| Crystal | Symmetry | System | Method | Remark | Result | experiment |
|---|---|---|---|---|---|---|
| Dy2Ni12P7 | #174 | - | GGA-PBE | - | heat of formation -0.8 eV atom⁻¹ | - |
| CdO3SnZn | #99 | - | HSE06 hybrid DFT | - | calculated min. direct gap 1.391 eV | - |
| Cl2Li5PS4 | #38 | +1.5% uniaxial deformation along [010], cell otherwise fixed | rev-vdW-DF2 | - | CBM effective mass 1.29 mₑ | - |
| Co3Ni2Si10 | R-3m | - | PET-OMat-S (machine-learned potential) | - | lowest optical phonon frequency at Γ (imaginary shown as negative) 64.84 1/cm | - |
| Ge2O6Ti | #21 | fixed TiSi2O6 cell | SevenNet-0 (machine-learned potential) | - | lowest optical phonon frequency at Γ (imaginary shown as negative) -160.3 1/cm | - |
| O2SSeSr2 | #9 | - | GGA-PBEsol | doubtful: the cells may differ in a second way, such as a distortion that only some of them made, so their differences needn't come from the stated change | calculated density 4.213 g/cm^3; average distance from each atom to its closest neighbor 2.016 Å | - |
| HfO8Ti2Zr | #47 | (001) in-plane biaxial strain of -1% | r2SCAN meta-GGA | doubtful | CBM effective mass 1.06 mₑ | - |
| GaInSe2 | #164 | (0001) in-plane biaxial strain of -1.2% | DFT-LDA | - | hole eff. mass (directional harmonic avg.) 0.173 mₑ; E(ε) − E(0) 2.642 meV per atom; mean in-plane stress σ_∥ (positive = tensile) -1.278 GPa | - |
| AuInS3 | #15 | (100) biaxial strain, ε_∥ = +2.4%, ε_⊥ = 0 | GGA-PBE | - | CBM effective mass 0.79 mₑ | - |
| GaSe | - | nanosheet, -1.2% in-plane biaxial strain | AM05 | - | E(ε) − E(0) 2.446 meV per atom; mean normal membrane stress (tension positive) -1.086 N/m | - |
| NaNbO3 | R3m | +2.4% biaxial strain in the (0001) plane | r2SCAN meta-GGA | - | volume 13 A^3/atom | unstrained NaNbO3 (Pbcm): volume 11.88 Å³/atom (diffraction) |
| AlGaP2 | #160 | - | GFN1-xTB (tight binding) | - | volume 23 A^3/atom | - |